DFT results

cubic perovskite KTaO₃ ((001) biaxial strain, ε = -2.4%) was studied in GGA-PBEsol, where its volume equals 12.2 Å³ per atom. When unstrained KTaO3 (Pm-3m) is measured, the volume is 12.69 Å³/atom (298 K, diffraction).